[PBE0@PBE] Ca1 Cd1 F4 [Pmmn, orthorhombic]: calculated band gap = 7.0 eV
[r²SCAN] Ga1 In3 P4 [R3m, rhombohedral], Se replacing P (site 2 of 4), with 6.25% selenium: lattice constant a = 4.130 Å, lattice constant c = 40.22 Å, mean distance from the doped site to its 4 nearest neighbours = 2.662 Å, change in volume per atom = 1.726 %
[GGA-PBEsol] Mg2SiO4 [I41/amd], Al substituting for Si, 1 in 4: lattice constant a = 5.740 Å, lattice constant c = 8.155 Å, mean distance from the doped site to its 4 nearest neighbours = 1.793 Å, change in volume per atom = 1.986 %
[PET-OMat-S (machine-learned potential)] Pb3 Se2 Sn1 Te2 [C2/m, monoclinic]: energy of formation = -0.4 eV/atom
[PET-OMat-S (machine-learned potential)] Ru1 W1 [R-3m, rhombohedral]: energy of formation = 0.2 eV/atom
[GGA-PBEsol] Fe3 Mn1 Ni2 Pt2 [Pmmm, orthorhombic], Pd replacing Pt, 1 in every 8 substituted: lattice constant a = 3.556 Å, lattice constant b = 3.714 Å, lattice constant c = 7.480 Å, mean distance from the doped site to its 12 nearest neighbours = 2.596 Å, change in volume per atom = -0.100 %
[MACE-MPA-0 (machine-learned potential)] C54 TiSi2 [Fddd], (010) surface, 8.3 Å film: surface energy = 2.0 J/m2
[PBE0@PBE] Mg5 Se2 Te3(100) slab [C2/m, monoclinic], 9.2 Å thick film: electron affinity = 3.1 eV
[GGA-PBEsol] rock-salt TiN [Fm-3m], (001) surface, 10.5 Å film: work function = 2.9 eV; vs measured: TiN (Fm-3m): work function 3.75 eV
[RPBE+D3] rutile SnO2(100) slab [P4_2/mnm, tetragonal], 9.7 Å thick film: electron affinity = 6.4 eV; vs measured: SnO2 (P42/mnm): electron affinity 4.8 eV
[GGA-PBEsol] bcc Cr(110) slab, 4.0 Å thick film (remark: doubtful): density of states within about 0.2 eV of the Fermi level = 1.271 states/eV per atom
[HSE06@PBE] Al3P2As [Imm2], (100) surface, 3.9 Å film: calculated band gap = 3.0 eV
[PET-OMat-S (machine-learned potential)] L10 NiFe(110) slab, 10.5 Å thick film: surface energy = 2.5 J/m2
[GGA-PBEsol] HfSn3S4Se2Te2, sheet: density of states within about 0.4 eV of the Fermi level = 0.261 states/eV per atom
[r²SCAN] O4 Ti1 Zn2 [P4_322, tetragonal], Sb replacing Ti, 1 in every 4 substituted: lattice constant a = 6.045 Å, lattice constant c = 8.475 Å, mean distance from the doped site to its 6 nearest neighbours = 1.995 Å, change in volume per atom = 2.061 %
[HSE] CsCl-type CsH(110) slab [Pm-3m, cubic], 16.3 Å thick film: electron affinity = 0.8 eV
[r2SCAN+D3(BJ)] Ti3WAl8 [Amm2], neutral Al-on-Ti antisite (site 3 of 3), 36-atom cell: density of states within about 0.4 eV of the Fermi level = 0.462 states/eV per atom
[PBE+D3(BJ)] In1 Sb3 Se3 Te3 [P1, triclinic], neutral Te-site vacancy (next to 2 In and 1 Sb), 30-atom cell, chemical potentials of the pure elements: defect formation energy = 1.2 eV
[r2SCAN+rVV10] Hg2 S1 Se1 [P3m1, trigonal], Sb replacing S (site 1 of 2), 1 in every 8 substituted (remark: doubtful: it includes the strain energy of another functional's geometry): substitution energy = 1.5 eV
[MACE-MPA-0 (machine-learned potential)] rock-salt InN [Fm-3m]: volume = 13 Å³/atom; vs measured: InN (P63mc): volume 15.39 Å³/atom (diffraction)
[HSE] InGa4As5 [I-4], (100) surface, 13.7 Å film: calculated band gap = 1.3 eV; vs measured: Ga0.8In0.2As (alloy, F-43m): band gap 1.13 eV (film, 300 K, direct, epitaxial single crystal on (100) GaAs, n = 1e17 to 1e18 cm-3, electroreflectance)
[vdW-DF-cx] TaC [P63mc]: density of states within about 0.4 eV of the Fermi level = 0.366 states/eV per atom
[GGA-PBEsol] Nb5 Sn6 V1 Y1 [Cmm2, orthorhombic]: density of states within about 0.4 eV of the Fermi level = 0.483 states/eV per atom
[PBE+D3(BJ)] InGa2Al2As5 [Cm], (010) surface, 8.2 Å film (remark: doubtful: it includes the strain energy of another functional's geometry): surface energy = 0.8 J/m2
[SevenNet-l3i5 (machine-learned potential)] V2NbTa2C5 [Immm]: shear modulus (Hill average) = 156.4 GPa, Young's modulus (Hill average) = 399.7 GPa, Poisson's ratio (Hill average) = 0.278, longitudinal speed of sound in a polycrystal = 7.241 km/s, transverse speed of sound in a polycrystal = 4.018 km/s, elastic Debye temperature = 607.2 K
[AM05] TaNbN2 [Pmm2], neutral Ta vacancy, 32-atom cell, from the pure elements (remark: doubtful: it includes the strain energy of another functional's geometry): defect formation energy = 4.2 eV
[PET-OMat-S (machine-learned potential)] Pt3NiSi4 [Pm]: bulk modulus = 170 GPa
[PET-MAD-S 1.6 (machine-learned potential)] BiSbSeTe2 [Cm], (010) surface, 6.4 Å film: surface energy = 0.4 J/m2
[GGA-PBE] C2 Nb1 Ti1(110) slab [P4/mmm, tetragonal], 8.8 Å thick film: density of states within about 0.2 eV of the Fermi level = 0.247 states/eV per atom
[GGA-PBEsol] P, Zn at a substitutional site in a sheet, 1 in every 32 substituted: substitution energy = 1.3 eV
[PBEsol+D3] Be6P2BiAs [Fmm2] (remark: doubtful: it includes the strain energy of another functional's geometry): energy of mixing from Be3PAs and Be3PBi in the Pmm2 structure = -4.349 meV/atom
[HSE06@PBE] Bi1 Sb1 Te3 [P2/m, monoclinic]: calculated smallest direct gap = 0.583 eV